First-principles data

r2SCAN predicts that La2Rh3Hg [R-3m] has a volumetric mass density of 10.81 g/cc, a mean distance to the closest neighbouring atom of 2.845 angstrom, a lattice parameter along the a axis of 5.694 angstrom, a lattice constant c of 12.91 angstrom and a ⟨d⟩ from the Hg site to its 6 NNs of 2.708 angstrom.
PBEsol predicts that Lu2Cr2C3 [#12] ((100) plane strained biaxially by -1.6%) (remark: doubtful: the average over energy may be far from the value at the Fermi level itself, and can even change the other way) has a near-Fermi-level density of states (DOS, window half-width ≈ 0.2 eV) of 0.529 states/eV per atom.
SCAN+rVV10 gives ZrS3 [#11] (under uniaxial strain of -0.75% in the [001] direction) a directionally averaged hole effective mass (harmonic mean) of 0.727 m0. Experiment gives unstrained ZrS3 (P21/m) a hole mass of 0.49 m_e (along a, nano-ARPES).
PBEsol predicts that AlIn3Ge4O14 [#166] has an average electron effective mass of 0.21 m0.